Computed values

Crystal, Symmetry, measured, Functional, Result
Ag2Te, #19, Ag2Te (P21/c): band gap = 0.06 eV, r²SCAN+rVV10, calculated bandgap energy 0.2 eV
Mo2Tc2Ti3(11-20) surface, #166, -, r2SCAN, surface formation energy 2.7 J/m2
AuBiO3, #62, -, HSE06+D3, calculated bandgap energy 2.0 eV
B3Be3F4NaO9Sr3(10-11) surface, #160, -, r2SCAN, surface formation energy 0.8 J/m2